InGaSe₂ (indium gallium selenide) [P3̄m1, #164], -2.4% equibiaxial strain in (0001) by PET-OMAD-S+D3(BJ) (machine-learned potential) (remark: without LO-TO splitting) → maximum zone-center phonon frequency (no LO-TO splitting) 279 cm^-1
MnSi (manganese silicide) [P2₁3, #198], in the RhSi lattice by PBE (remark: without LO-TO splitting) → maximum zone-center phonon frequency (no LO-TO splitting) 374 cm^-1 [measured: unstrained MnSi (P213): highest zone-centre phonon 447 cm⁻¹ (single crystal, 288 K, Raman scattering)]
ZrTaSiGe [Pmmm, #47] by PET-OMAD-S (machine-learned potential) (remark: without LO-TO splitting) → maximum zone-center phonon frequency (no LO-TO splitting) 352 cm^-1
Ba₂AgSb (barium silver antimonide) [Fm3̄m, #225], +1.5% equibiaxial strain in (001) by SevenNet-l3i5 (machine-learned potential) (remark: without LO-TO splitting) → maximum zone-center phonon frequency (no LO-TO splitting) 73 cm^-1
SiGe [P-3m1], -1.2% biaxial strain in the (0001) plane by PBEsol (remark: without LO-TO splitting) → maximum zone-center phonon frequency (no LO-TO splitting) 486 cm^-1 [measured: Si0.5Ge0.5 (diamond-type random alloy, Fd-3m): highest zone-centre phonon 490 cm⁻¹ (film, 300 K, Raman scattering)]
InScN₂ (indium scandium nitride) [P3m1, #156] by PET-OMat-S (machine-learned potential) (remark: without LO-TO splitting) → maximum zone-center phonon frequency (no LO-TO splitting) 614 cm^-1
BaGeZr₂O₆ [Pmm2, #25] by PBEsol (remark: without LO-TO splitting) → maximum zone-center phonon frequency (no LO-TO splitting) 708 cm^-1
Pb₂SeTe [R3̄m, #166], -1% equibiaxial strain in (0001) by PBEsol (remark: without LO-TO splitting) → maximum zone-center phonon frequency (no LO-TO splitting) 125 cm^-1
Ge₃C₅ [Cm, #8] by GFN1-xTB (tight binding) (remark: without LO-TO splitting) → maximum zone-center phonon frequency (no LO-TO splitting) 1470 cm^-1
InAl4GaN6 [P3m1] by PET-OMat-S (machine-learned potential) (remark: without LO-TO splitting) → maximum zone-center phonon frequency (no LO-TO splitting) 824 cm^-1
TiSi (titanium silicide) [Cmmm, #65] by LDA (remark: without LO-TO splitting) → maximum zone-center phonon frequency (no LO-TO splitting) 370 cm^-1
Cs₄ZnCl₆ (cesium zinc chloride) [Im3̄m, #229] by PBE (remark: without LO-TO splitting) → maximum zone-center phonon frequency (no LO-TO splitting) 200 cm^-1
LiOH [P4/nmm] by LDA (remark: without LO-TO splitting) → maximum zone-center phonon frequency (no LO-TO splitting) 3797 cm^-1 [measured: highest zone-centre phonon 3678 cm⁻¹ (powder, infrared absorption)]
wurtzite ZnSe [P63mc] by PBE (remark: without LO-TO splitting) → maximum zone-center phonon frequency (no LO-TO splitting) 201 cm^-1 [measured: ZnSe (zincblende, F-43m): highest zone-centre phonon 207 cm⁻¹ (Raman scattering)]
Mg₃Zr₂O₇ (magnesium zirconium oxide) [Cmc2₁, #36] by rigid-ion Morse (force field) (remark: without LO-TO splitting) → maximum zone-center phonon frequency (no LO-TO splitting) 867 cm^-1
CdTe (cadmium telluride) [P6₄22, #181] by LDA (remark: without LO-TO splitting) → maximum zone-center phonon frequency (no LO-TO splitting) 177 cm^-1 [measured: CdTe (F-43m): highest zone-centre phonon 141 cm⁻¹ (Raman scattering)]
KNbO3 [Pm-3m], -1.2% uniaxial strain along [111] by LDA (remark: without LO-TO splitting) → maximum zone-center phonon frequency (no LO-TO splitting) 537 cm^-1 [measured: unstrained KNbO3 (cubic, Pm-3m): highest zone-centre phonon 826 cm⁻¹ (710 K, LO3 mode, IR reflectance)]
MgZnO₂ (magnesium zinc oxide) [P3m1, #156], +3.6% equibiaxial strain in (0001) by PBE (remark: without LO-TO splitting) → maximum zone-center phonon frequency (no LO-TO splitting) 488 cm^-1
Hg₂Zn₂S₃Se [Pm, #6] by PBE (remark: without LO-TO splitting) → maximum zone-center phonon frequency (no LO-TO splitting) 294 cm^-1
Ga4TeSeS2, sheet by r2SCAN+D4 (remark: without LO-TO splitting) → maximum zone-center phonon frequency (no LO-TO splitting) 342 cm^-1
Sc₂AlN₃ (scandium aluminum nitride) [I4/mmm, #139] by LDA (remark: without LO-TO splitting) → maximum zone-center phonon frequency (no LO-TO splitting) 725 cm^-1
CdZnO₂ (cadmium zinc oxide) [R3m, #160], +1% equibiaxial strain in (112̄0) by PBE (remark: without LO-TO splitting) → maximum zone-center phonon frequency (no LO-TO splitting) 505 cm^-1
wurtzite GaAs [P63mc], +2% biaxial strain in the (10-10) plane by Tersoff (force field) (remark: without LO-TO splitting) → maximum zone-center phonon frequency (no LO-TO splitting) 338 cm^-1 [measured: GaAs (P63mc): highest zone-centre phonon 267 cm⁻¹ (nanostructure, Raman scattering at room temperature)]
Cd2HgZnTe4 [P3m1] by Stillinger-Weber (force field) (remark: without LO-TO splitting) → maximum zone-center phonon frequency (no LO-TO splitting) 262 cm^-1